Computed values

SeO2 (P42/mbc), -3.6% uniaxial strain along [100] / PBE0 / theoretical smallest direct gap 5.918 eV / median energy of the optical transitions 9.440 eV
CdI2-type silicon(IV) sulfide, at 8 GPa / M06-2X / theoretical smallest direct gap 5.195 eV
Sn3GeO8 (Immm), -1.6% biaxial strain in the (001) plane / DFT-r2SCAN / theoretical smallest direct gap 2.079 eV
beryllium monoxide (BeO) (No. 136) / GW (G0W0@PBE) / theoretical smallest direct gap 9.999 eV [expt.: BeO (wurtzite, P63mc): band gap 10.6 eV]
AgSc4AlSe8 (P-42m), +1.2% uniaxial strain along [100] / DFT-r2SCAN / theoretical smallest direct gap 1.949 eV
Hf2 S4 Se2 Sn1 (No. 164) / HSE06+D3(BJ) / theoretical smallest direct gap 1.744 eV
Cd2 O8 Si1 Sn2 (No. 12), at 10 GPa / HSE06@PBE (remark: doubtful: the cells may differ in a second way, such as a distortion that only some of them made, so their differences needn't come from the stated change) / theoretical smallest direct gap 2.721 eV
strontium diiodide (SrI₂) (No. 166) / r2SCAN+rVV10 / theoretical smallest direct gap 4.519 eV
Co1 Mn3 Sn2 V2 (No. 160) / DFT-HSE06 (remark: doubtful) / theoretical smallest direct gap 1.326 eV
As1 Bi2 Ru6 Sb1 Ti4 (No. 8), -3% biaxial strain in the (001) plane, other dimensions held / DFT-HSE06 / theoretical smallest direct gap 0.903 eV
Ca2ZrPdO6 (Fm-3m), on the lattice of Ba2ZrPdO6 / CAM-B3LYP / theoretical smallest direct gap 5.972 eV
Al1 F1 Te1 (No. 2) / r2SCAN+D3(BJ) / theoretical smallest direct gap 2.674 eV